{"formula": "TaPd12", "sg": "Im-3", "xc": "r²SCAN-L", "density of electronic states g(E) within roughly 0.4 eV on either side of the Fermi level [states/eV per atom]": 1.197}
{"formula": "CdSiN2", "sg": "R-3m", "xc": "optPBE-vdW", "density of electronic states g(E) within roughly 0.2 eV on either side of the Fermi level [states/eV per atom]": 0.212, "⟨vF⟩ [10⁵ m/s]": 2.321}
{"formula": "GeRuSi", "sg": "Pnma", "xc": "PET-OMat-S (machine-learned potential)", "E_f [eV atom⁻¹]": -0.3}
{"formula": "LuAuAg", "sg": "I4mm", "xc": "TM", "E_f [eV atom⁻¹]": -0.5}
{"formula": "CsRbVF2Br4", "sg": "I-4m2", "xc": "hybrid DFT (HSE06)", "net magnetic moment μ [μ_B/atom]": 0.1}
{"formula": "Zn5Te2SSe2", "sg": "P1", "case": "P1 order with 39% unlike pairs", "xc": "hybrid DFT (HSE06)", "E_f [eV atom⁻¹]": -0.8}
{"formula": "Ca3HfZrO7", "sg": "I4mm", "xc": "G0W0+BSE", "EB of the lowest-lying direct exciton [eV]": 0.552, "refractive index at λ = 589 nm from the Bethe–Salpeter equation": 1.970}
{"formula": "SnZn4Se5", "sg": "I-4m2", "xc": "hybrid DFT (HSE06)", "E_f [eV atom⁻¹]": -0.7}
{"formula": "LiCa2CuO4", "sg": "P4/mmm", "xc": "DFT (r2SCAN)", "theoretical Eg^dir [eV]": 0.925}
{"formula": "Mn2AlB2 MAB phase", "sg": "Cmmm", "case": "-1.2% biaxial strain in the (100) plane", "xc": "HISS", "remark": "doubtful", "V/N [Å³ per atom]": 9, "measured": "unstrained Mn2AlB2 (Cmmm): volume = 9.35 Å³/atom (diffraction)"}
{"formula": "CrMoP2", "sg": "P-6m2", "case": "P-6m2 ordered phase, 19% dissimilar pairs", "xc": "DFT (PBEsol)", "E_f [eV atom⁻¹]": -0.7}
{"formula": "BiSbO2Se", "sg": "Cmmm", "case": "-1.5% biaxial strain in the (001) plane", "xc": "B3PW91", "theoretical VBM–CBM gap [eV]": 0.8}
{"formula": "Y2HfO5", "sg": "Cmcm", "case": "(001)-plane biaxial strain: +1.2%", "xc": "PET-OMat-S (machine-learned potential)", "energy relative to the unstrained structure [meV/atom]": 3.964, "⟨σ∥⟩ (tension positive) [GPa]": 3.327}
{"formula": "Sr3Sb2P", "sg": "P-62m", "case": "+3.6% [1-100]/[11-20] shear strain", "xc": "PET-MAD-S 1.6 (machine-learned potential)", "energy relative to the unstrained structure [meV/atom]": 2.787, "stress in shear [GPa]": 0.709}
{"formula": "Sc2S2Te", "sg": "Immm", "xc": "optB88-vdW", "theoretical Eg^dir [eV]": 1.262}
{"formula": "Nb2WMoCo8", "sg": "P3m1", "xc": "r²SCAN+rVV10", "remark": "doubtful: a missing or small moment may come from starting with too little spin, or none", "E_f [eV atom⁻¹]": 0.1}
{"formula": "MgHg2Te3", "sg": "Cmc2_1", "xc": "DFT (PBEsol)", "E_f [eV atom⁻¹]": -0.4}
{"formula": "LiHfCoGe", "sg": "F-43m", "xc": "WC", "theoretical VBM–CBM gap [eV]": 1.3}
{"formula": "Pb5S2Se2Te", "sg": "C2/m", "case": "-2.25% uniaxial strain along [010], other dimensions held", "xc": "PET-OMAD-S (machine-learned potential)", "energy relative to the unstrained structure [meV/atom]": 6.048, "σ (uniaxial, tension positive) [GPa]": -3.172}
{"formula": "FeTi2Ga2", "sg": "P4/mbm", "xc": "DFT (r2SCAN)", "remark": "doubtful", "net magnetic moment μ [μ_B/atom]": 0.2}
{"formula": "Cu2BiScSe4", "sg": "I-42m", "xc": "AM05", "theoretical VBM–CBM gap [eV]": 0.8}
{"formula": "Mg6Cd2Zn4Te3Se9", "sg": "Pm", "xc": "DFT (PBEsol)", "⟨d⟩ from the Se site to its 4 NNs [Å]": 2.561}
{"formula": "Fe13CoIr2", "sg": "P4/mmm", "xc": "MACE-MPA-0 (machine-learned potential)", "shear modulus (VRH average) [GPa]": 89.06, "VRH-averaged elastic modulus E [GPa]": 233.2, "elastic stiffness constant C11 [GPa]": 276.4, "elastic stiffness constant C12 [GPa]": 177.2, "elastic stiffness constant C13 [GPa]": 164.6, "elastic stiffness constant C33 [GPa]": 271.7}
{"formula": "Re3Ir", "sg": "Pm-3m", "case": "(001)-plane biaxial strain: -1%", "xc": "HSE12", "density of electronic states g(E) within roughly 0.2 eV on either side of the Fermi level [states/eV per atom]": 0.442, "⟨vF⟩ [10⁵ m/s]": 8.932}